Computed values

We ran r2SCAN meta-GGA on Nb1 O5 V1 [Cm] (-3.6% biaxial strain in (001), no Poisson relaxation) and found that its mean distance to the nearest neighbour is 1.737 Å, its shortest distance from O to its first shell of neighbours is 1.580 Å and its longest distance from O to its first shell of neighbours is 2.151 Å.
When Ni2 Ru3 [Immm] is calculated with r2SCAN meta-GGA, the density of states within about 0.2 eV of the Fermi level is 1.344 states/eV per atom.
We ran EAM (force field) on Fe2PtNi5 [Pmm2] and found that its lowest optical phonon at the zone centre (negative if imaginary) is 64.73 cm⁻¹.
We ran rev-vdW-DF2 on rhenium sulfide selenide (ReSeS) [P-3m1] and found that its volume is 18.7 Å³/atom.
We ran DFT (PBEsol) on Li2 Nb1 O6 Ta1 [R-3] and found that its hole mass (harmonic mean over directions) is 1.681 m_e.
As measured, FeCo (Pm-3m) has a volume of 11.66 Å³/atom (diffraction). We ran SevenNet-l3i5 (machine-learned potential) on CsCl-type FeCo and found that its volume is 11.5 Å³/atom.
We ran optB86b-vdW on fluorite-type CoSi2 [Fm-3m] and found that its density of states within about 0.2 eV of the Fermi level is 0.346 states/eV per atom and its mean Fermi velocity is 7.456 10⁵ m/s.
We ran rev-vdW-DF2 on WMoS3Se [P3m1] (+1% biaxial strain in the (0001) plane) and found that its hole mass (harmonic mean over directions) is 0.664 m_e.